Simulation summary

When the Co-Ni compound Co$_3$Ni$_4$ (No. 146) (+4.5% shear deformation between [1$\bar{1}$00] and [0001]) is calculated with OFR2, the average DOS within approximately ±0.2 eV of the Fermi level is 1.076 states/eV per atom, the spin polarization ratio near the Fermi energy is -72.07 % and the highest spin moment of any atom is 1.710 μB. We ran GGA-PBEsol on the lanthanum rhodium platinum germanide La$_2$RhPt$_3$Ge$_4$ (No. 115) (constrained to the La$_2$RhPt$_3$Si$_4$ lattice) and found that its calculated band gap E$_g$ is 0.0 eV. When beta-tin monosulfide (+1.6% uniaxial strain parallel to [010]) is calculated with HSE, the median ħω of optical transitions is 3.335 eV. We ran r²SCAN on the strontium magnesium titanium oxide SrMg$_2$Ti$_2$O$_7$ (No. 8) (Cm ordered phase, 50% dissimilar pairs) (remark: doubtful) and found that its harmonic average of the effective mass of holes over crystal directions is 1.994 m₀. When the Zr-Cr-Al compound ZrCrAl$_6$ (No. 123) is calculated with PET-OMat-S (machine-learned potential), the V/N is 16 Å3/atom. We ran AM05 on orthorhombic MnCoSi (Pnma) (+3% biaxial strain in the (001) plane) and found that its average DOS within approximately ±0.4 eV of the Fermi level is 0.680 states/eV per atom, its spin polarization ratio near the Fermi energy is -23.31 % and its highest spin moment of any atom is 2.889 μB. In experiments on unstrained MnCoSi (Pnma), the ordered moment is 2.2 μB (powder, for Mn, neutron diffraction). When the barium aluminum tin oxide BaAl$_2$SnO$_6$ (No. 148) is calculated with GGA-PBEsol, the m$_e$* is 0.42 m₀. When the lead mercury telluride Pb$_4$HgTe$_5$ (No. 139) (-1% isotropic strain within the (001) plane) is calculated with GFN1-xTB (tight binding), the energy difference ΔE with respect to the unstrained lattice is 5.297 meV/atom and the average in-plane stress (σ$_{xx}$ + σ$_{yy}$)/2 (tensile > 0) is -2.879 GPa. We ran r2SCAN+D3(BJ) on mercurous iodide (HgI) (No. 186) (at 0.5 GPa) and found that its enthalpy with the I4/mmm phase taken as zero is 328.8 meV/atom. We ran PET-OMat-S (machine-learned potential) on Ti4ZnSiC2 (P-6m2) (remark: without LO-TO splitting) and found that its highest Γ-point phonon frequency is 633 cm^-1. We ran r2SCAN+rVV10 on the V-Cr-Rh compound V$_2$CrRh$_5$ (No. 44) (remark: doubtful) and found that its V/N is 13 Å3/atom. When ordered Cd$_{0.25}$Hg$_{0.75}$Te (No. 121) is calculated with LDA, the heat of formation is -0.2 eV atom⁻¹. When nickel diselenide (NiSe$_2$) (No. 12) (+3.6% isotropic strain within the (001) plane) is calculated with PBEsol+DMFT, the largest screened d-shell local moment in the paramagnetic phase is 0.213 μB, the maximum instantaneous local moment of a d shell is 1.091 μB and the quasiparticle mass renormalization is 1.322. We ran r²SCAN on the Zr-Cu-Ga compound Zr$_6$CuGa$_2$ (No. 189) and found that its average DOS within approximately ±0.2 eV of the Fermi level is 1.056 states/eV per atom. We ran HSE on PtRuNiSi3 (Pm) and found that its heat of formation is -0.6 eV atom⁻¹. We ran LDA on the Co-Ag-Cu-Al compound CoAgCuAl (No. 47) and found that its average DOS within approximately ±0.2 eV of the Fermi level is 0.514 states/eV per atom and its average Fermi velocity is 3.161 10⁵ m/s.